Calculated properties

According to r²SCAN, NbMoO4 in P2/c has a site magnetic moment (max.) of 1.47 μ_B, a magnetization of 0.00 T and an energy of the lowest non-ferromagnetic order relative to the ferromagnetic state of -157.4 meV per magnetic atom.

At the r²SCAN+U level, Sr$_{6}$Mn$_{2}$Fe$_{2}$O$_{13}$ in P4/mmm shows a site magnetic moment (max.) of 3.72 μ_B, a magnetization of 0.00 T and an energy of the lowest non-ferromagnetic order relative to the ferromagnetic state of -91 meV per magnetic atom.

At the r²SCAN level, LiNiAlBr$_{6}$ in C2 (remark: the magnetic order is undecided) shows a site magnetic moment (max.) of 1.55 μ_B, a magnetization of 0.10 T and an energy of the lowest non-ferromagnetic order relative to the ferromagnetic state of -1 meV per magnetic atom.

According to r²SCAN+U, NiO in P6$_{3}$/mmc has a site magnetic moment (max.) of 1.65 μ_B, a magnetization of 0.00 T and an energy of the lowest non-ferromagnetic order relative to the ferromagnetic state of -86 meV per magnetic atom. As measured, NiO (Fm-3m) has an ordered moment of 1.77 μB (for Ni).

At the r²SCAN level, CoNiGa$_{2}$ in Fm-3m shows a site magnetic moment (max.) of 1.20 μ_B, a magnetization of 0.34 T, an absolute DOS spin polarization at E$_{F}$ of 21 % and an energy of the lowest non-ferromagnetic order relative to the ferromagnetic state of 38 meV per magnetic atom.

At the r²SCAN+rVV10 level, half-Heusler MnPtBi shows a site magnetic moment (max.) of 4.22 μ_B, a magnetization of 0.77 T, an absolute DOS spin polarization at E$_{F}$ of 24 % and an energy of the lowest non-ferromagnetic order relative to the ferromagnetic state of 98 meV per magnetic atom.

At the r²SCAN+U level, Fe$_{2}$GeO$_{4}$ in Fd-3m shows a site magnetic moment (max.) of 3.48 μ_B, a magnetization of 0.00 T and an energy of the lowest non-ferromagnetic order relative to the ferromagnetic state of -3 meV per magnetic atom. When Fe2GeO4 (Fd-3m) is measured, the ordered moment is 3 μB (for Fe, give or take 0.1, in a non-coplanar order with six propagation vectors, by neutron diffraction, on a single crystal).

According to r²SCAN, double perovskite IrO6Sr2Zn in P21/c has a site magnetic moment (max.) of 1.14 μ_B, a magnetization of 0.00 T and an energy of the lowest non-ferromagnetic order relative to the ferromagnetic state of -42 meV per magnetic atom.

According to r²SCAN, Mg$_{3}$FePt$_{12}$ in P4/mmm (remark: the magnetic order is undecided) has a site magnetic moment (max.) of 3.55 μ_B, a magnetization of 0.00 T, an absolute DOS spin polarization at E$_{F}$ of 0.00 % and an energy of the lowest non-ferromagnetic order relative to the ferromagnetic state of -2 meV per magnetic atom.

At the r²SCAN level, Mg$_{2}$Ni$_{3}$Pt in R-3m (remark: the magnetic order is undecided) shows a site magnetic moment (max.) of 0.34 μ_B, a magnetization of 0.14 T, an absolute DOS spin polarization at E$_{F}$ of 19 % and an energy of the lowest non-ferromagnetic order relative to the ferromagnetic state of 2 meV per magnetic atom.

According to r²SCAN, CeTbSe$_{3}$ in Fddd (remark: 4f moments left out; the magnetic order is undecided) has a site magnetic moment (max.) of 1.02 μ_B, a magnetization of 0.00 T and an energy of the lowest non-ferromagnetic order relative to the ferromagnetic state of -1 meV per magnetic atom.

At the r²SCAN level, CoPt$_{2}$ in P-3m1 (remark: the magnetic order is undecided) shows a site magnetic moment (max.) of 2.17 μ_B, a magnetization of 0.73 T, an absolute DOS spin polarization at E$_{F}$ of 52 % and an energy of the lowest non-ferromagnetic order relative to the ferromagnetic state of 3 meV per magnetic atom.

According to r²SCAN, Ca$_{2}$Ni$_{7}$ in R-3m (remark: the magnetic order is undecided) has a site magnetic moment (max.) of 0.61 μ_B, a magnetization of 0.28 T, an absolute DOS spin polarization at E$_{F}$ of 56 % and an energy of the lowest non-ferromagnetic order relative to the ferromagnetic state of 4 meV per magnetic atom.

At the r²SCAN+rVV10 level, TiTa$_{3}$S$_{6}$ in P6$_{3}$22 (remark: the magnetic order is undecided) shows a site magnetic moment (max.) of 0.79 μ_B, a magnetization of 0.07 T, an absolute DOS spin polarization at E$_{F}$ of 82 % and an energy of the lowest non-ferromagnetic order relative to the ferromagnetic state of 0.0 meV per magnetic atom.

At the r²SCAN level, Ca$_{3}$Ni$_{2}$GeSi$_{3}$O$_{15}$ in P-1 shows a site magnetic moment (max.) of 1.12 μ_B, a magnetization of 0.00 T and an energy of the lowest non-ferromagnetic order relative to the ferromagnetic state of -14 meV per magnetic atom.

According to r²SCAN, Gd6O(CO3)6(OH)4 in P3 (remark: the magnetic order is undecided) has a site magnetic moment (max.) of 6.89 μ_B, a magnetization of 0.40 T and an energy of the lowest non-ferromagnetic order relative to the ferromagnetic state of 0.0 meV per magnetic atom.